Compound  Space group  Case  Functional  Remark  Result  lab value
HfIr  No. 51  -  PET-OMAD-S (machine-learned potential)  -  wavenumber of the lowest-lying optical phonon at the Brillouin zone centre (negative if imaginary) 47.26 1/cm  -
TiV₂  No. 65  -  DFT-PBEsol  -  wavenumber of the lowest-lying optical phonon at the Brillouin zone centre (negative if imaginary) 114.8 1/cm  -
tetragonal copper cadmium germanium selenide  -  -3.6% (001) biaxial strain, out-of-plane dimension fixed  DFT-PBEsol  without LO-TO splitting  highest phonon wavenumber at q = 0 (without LO–TO splitting) 292 1/cm  unstrained Cu2CdGeSe4 (Pmn21): highest zone-centre phonon 277 cm⁻¹ (powder, 295 K, micro-Raman)
BaPtSeO₆  No. 149  with the lattice vectors of BaPtTeO₆  WC  -  calculated lowest direct bandgap 1.579 eV  -
TiPd  No. 51  with the lattice vectors of TiAg  rMS-RPBEl  -  electronic DOS in a window of about ±0.2 eV centered on the Fermi energy 1.202 states/eV per atom; Fermi velocity averaged over the Fermi surface 2.660 10⁵ m/s  -
SrSnSe₂  No. 8  -  MN15-L  -  calculated band gap 0.5 eV  -
GeSi₃C₃Sn  No. 6  -  PET-OMAD-S (machine-learned potential)  -  E_form 0.2 eV per atom  -
Y2ScGaN4  R3m  -  DFT-PBEsol  -  wavenumber of the lowest-lying optical phonon at the Brillouin zone centre (negative if imaginary) 77.87 1/cm  -
SrLu₂O₄ (strontium lutetium oxide)  No. 227  -  DFT-PBEsol  -  volume 16 Å3/atom  -
Ba₂CoAl  No. 160  -  DFT-r2SCAN  -  calculated density 4.141 g cm⁻³; average nearest-neighbor distance ⟨dNN⟩ 2.921 Å; unit-cell parameter a 4.290 Å; unit cell dimension c 27.22 Å; ⟨d⟩ from the Al site to its 3 NNs 2.477 Å  -
SrCaAuZn  Amm2  -  r2SCAN+SOC  -  E_form -0.5 eV per atom  -
MgPtPd₂  No. 123  +2% (001) biaxial strain, out-of-plane dimension fixed  optPBE-vdW  -  wavenumber of the lowest-lying optical phonon at the Brillouin zone centre (negative if imaginary) 105.8 1/cm  -
Ta3NbN4O4  Cm  -  DFT-PBEsol  -  Voigt–Reuss–Hill shear modulus 71.83 GPa; Young's modulus (Voigt–Reuss–Hill average) 195.4 GPa; highest Gamma-point phonon wavenumber of the calculated cell 940.6 1/cm; TaNO–NbNO mixing energy (C2/m endmembers as reference) 4.062 meV atom⁻¹; ν (Hill average) 0.360; aggregate compressional wave velocity VP 6.485 km/s  -
KLa₂NbO₆  No. 12  (010)-plane biaxial strain: +1.5%  DFT-HSE06  -  wavenumber of the lowest-lying optical phonon at the Brillouin zone centre (negative if imaginary) 86.49 1/cm  -
RuSbAs  No. 31  -  DFT-PBEsol  -  Debye temperature ΘD from the average sound velocity 411.0 K  -
RbAgGaF₅  No. 47  -  DFT-PBEsol  -  electron effective mass 0.59 mₑ  -
HfGeO₄ (hafnium germanate)  No. 141  -  DFT-r2SCAN  -  E_form -2.8 eV per atom  -
RuSn₂  No. 140  -  PBEsol+DMFT  -  largest local d moment surviving at long times in the paramagnet 0.123 μ_B; instantaneous d-shell moment (maximum over sites) 1.456 μ_B; ratio of the quasiparticle effective mass to the band mass 1.137  -
ordered CdS₀.₂₅Se₀.₂₅Te₀.₅  No. 166  at 1.5 GPa  DFT-r2SCAN  -  unit-cell parameter a 4.082 Å; unit cell dimension c 40.33 Å; calculated density 6.984 g cm⁻³; average nearest-neighbor distance ⟨dNN⟩ 2.856 Å; ⟨d⟩ from the Cd site to its 6 NNs 2.897 Å  -
CoNiCuAl₂  No. 156  +1.5% shear deformation between [0001] and [1-100]  vdW-DF-cx  -  calculated band gap 0.0 eV  -
In2AlGa3As4Sb2  Cm  -  DFT (LDA)  -  InGa₂As₂Sb–InAl₂As₂Sb mixing energy (Cm endmembers as reference) 7.651 meV atom⁻¹  -
In4SbAsBi2  I-4  -  DFT-PBEsol  without LO-TO splitting  highest phonon wavenumber at q = 0 (without LO–TO splitting) 197 1/cm  -
MgYInSiO₆  No. 146  -  DFT (LDA)  -  electron effective mass 0.39 mₑ  -
Sr₃InO  No. 221  (001)-plane biaxial strain: +1%  AM05  -  electronic DOS in a window of about ±0.2 eV centered on the Fermi energy 0.937 states/eV per atom; strain energy 0.386 meV atom⁻¹; average in-plane normal stress (+ tensile, − compressive) 0.303 GPa  -
Zn3Al  C2/m  +1% biaxial strain in the (010) plane  DFT-r2SCAN  -  unit-cell parameter a 8.863 Å; unit cell dimension c 4.760 Å; average nearest-neighbor distance ⟨dNN⟩ 2.660 Å; distance from zinc to the closest atom in its first coordination shell 2.656 Å  -
Sr3NF3  Pm-3m  -  DFT-HSE06  -  calculated band gap 2.1 eV  -
MoPt₂Ag  No. 123  -  EAM (force field)  -  K0 156 GPa  -
zinc-blende ZnO  -  (110)-plane biaxial strain: -0.8%  DFT-PBEsol  -  volume 12 Å3/atom  unstrained ZnO (P63mc): volume 11.90 Å³/atom (293 K, diffraction)
ordered InSi₀.₅Ge₀.₅O₃  No. 157  -  DFT-HSE06  -  E_form -1.8 eV per atom  -
HfTa₂VC₃  No. 160  -  DFT-r2SCAN  doubtful  phonon-limited in-plane resistivity ρab at 300 K 188.7 μΩ-cm; phonon-limited resistivity along the c axis at 300 K 128.8 μΩ-cm; EPC constant λ 1.371; electronic mean free path ℓ at 300 K 1.080 nm  -
Ti₃Si₃Mo₂Ru₄  No. 139  -  SevenNet-0 (machine-learned potential)  -  volume 14 Å3/atom  -
ordered Ga₂Te₂.₅Se₀.₅  No. 8  -  r2SCAN+D3(BJ)  doubtful  direction-averaged hole mass mh (harmonic mean) 0.344 mₑ  -